Calculated properties

Ti5Nb (Cm) | DFT-r2SCAN | energy of formation: 0.0 eV/atom
Mg3Pb3S5Se (P3m1), Bi substituting for Pb (site 3 of 3), on 1 of 12 sublattice sites | vdW-DF2 (remark: doubtful: it includes the strain energy of another functional's geometry) | substitution energy: 1.6 eV
HfZr3CN3 (Pmmm) | DFT-PBE | density of states within about 0.4 eV of the Fermi level: 0.294 states/eV per atom
TaSnSe2S2 (Pm), 2D sheet, number of layers: 1 | PBE+D3(BJ) | density of states within about 0.2 eV of the Fermi level: 0.374 states/eV per atom
KNaSe (F-43m) | GW (G0W0 from PBE) | calculated band gap: 3.3 eV
MgZn3S2Se2 (P3m1), In substituting for Zn (next to 4 Se), on 1 of 12 sublattice sites | DFT-PBEsol | lattice constant a: 3.949 Å | lattice constant c: 13.14 Å | mean distance from the doped site to its 4 nearest neighbours: 2.673 Å | change in volume per atom: 2.523 %
(100) α-ZrSi surface, 7.0 Å slab | DFT-PBE | surface energy: 2.3 J/m2
ordered In0.5Ga1.5O3 (Cm), F substituting for O (site 6 of 6), on 1 of 18 sublattice sites | SevenNet-l3i5 (machine-learned potential) | substitution energy: -0.2 eV
SiGe (P1), neutral Ge interstitial, 48-atom cell, Ge-rich | DFT (LDA) (remark: doubtful: it includes the strain energy of another functional's geometry) | defect formation energy: 3.1 eV
PdNb2S6 (C2/m), 2D sheet, number of layers: 1 | DFT (LDA) | work function: 5.9 eV
Zr2CS MAX phase (P63/mmc), P substituting for C, on 1 of 8 sublattice sites | DFT (LDA) (remark: doubtful: it includes the strain energy of another functional's geometry) | substitution energy: 0.3 eV
(100) Ga2AlSb3 surface (Imm2), 4.3 Å slab | TPSS | ionization energy: 4.9 eV
Bi2Te3, 2D sheet | PBE+rVV10L | electron affinity: 4.6 eV
BaCaGa4P4 (P-3m1) | DFT-PBE (remark: without LO-TO splitting) | top optical phonon: 298 cm-1
Li5AgCl6 (C2/m), neutral native Ag interstitial, 24-atom simulation cell | DFT (LDA) | largest shift of a host atom: 0.458 Å
WSiO4 (I41md), (110) surface, 6.5 Å film | DFT-PBEsol | mean distance to the nearest neighbour: 1.713 Å | distance between the film's outermost nuclei: 6.184 Å | shortest distance between two atoms: 1.631 Å
CrFeB8 (P2/m) | DFT-PBE | volume: 7 Å³/atom
Ta4WC5 (C2/m) | DFT-r2SCAN | density of states within about 0.4 eV of the Fermi level: 0.346 states/eV per atom
Hf2ZrSe3Te3 (P3m1) | PBE+D3(BJ) | lattice constant a: 3.800 Å | lattice constant c: 19.12 Å
(010) RhCoPt2 surface (C2/m), 4.0 Å slab | MACE-MPA-0 (machine-learned potential) | surface energy: 2.1 J/m2
(100) Sr2HfSnO6 surface (I4/m), 11.3 Å slab | DFT-HSE06 | calculated smallest direct gap: 4.452 eV
HfC (P63mc), neutral Hf vacancy (site 2 of 2), 32-site supercell, μ_C at the C-rich limit | revPBE (remark: doubtful: it includes the strain energy of another functional's geometry) | defect formation energy: 7.4 eV
NbWS4 (Cm), sheet, 1 layer | PBE+D3(BJ) | work function: 5.9 eV
AlB2 (P6/mmm) | rSCAN (remark: doubtful: it includes the strain energy of another functional's geometry) | energy of formation: -0.1 eV/atom; vs measured: formation enthalpy = -16 kcal/mol (298 K)
orthorhombic PtSi (Pnma), (001) surface, 5.9 Å film | DFT-PBEsol | work function: 4.8 eV; vs measured: PtSi (Pnma): work function = 5.4 eV (300 K)
Ge5Sn (P3m1), neutral Ge vacancy (site 4 of 5), 24-site supercell, μ_Sn at the Sn-rich limit | PW91 (remark: doubtful: it includes the strain energy of another functional's geometry) | defect formation energy: 1.9 eV
(11-20) CuPt-type In0.5Ga0.5P surface, 4.0 Å slab | PET-MAD-S 1.6 (machine-learned potential) | surface energy: 0.6 J/m2
(110) chalcopyrite CuTlSe2 surface, 6.2 Å slab | DFT-r2SCAN | electron affinity: 4.8 eV
ordered Hf0.5Zr0.5O2 (I41/a) | DFT-PBEsol | energy of formation: -3.6 eV/atom
V2Mo8Ge3Si3 (C2) | DFT (LDA) | density of states within about 0.4 eV of the Fermi level: 0.647 states/eV per atom
BiInSe3 (C2/m), 2D sheet, 2-layer slab | HSE06@PBE | calculated band gap: 0.9 eV; vs measured: BiInSe3 (alloy, R-3m): band gap = 0.85 eV (film, optical)
(110) tetragonal SiS2 surface (I-42d), 8.0 Å slab | PBE+D3(BJ) | electron affinity: 4.4 eV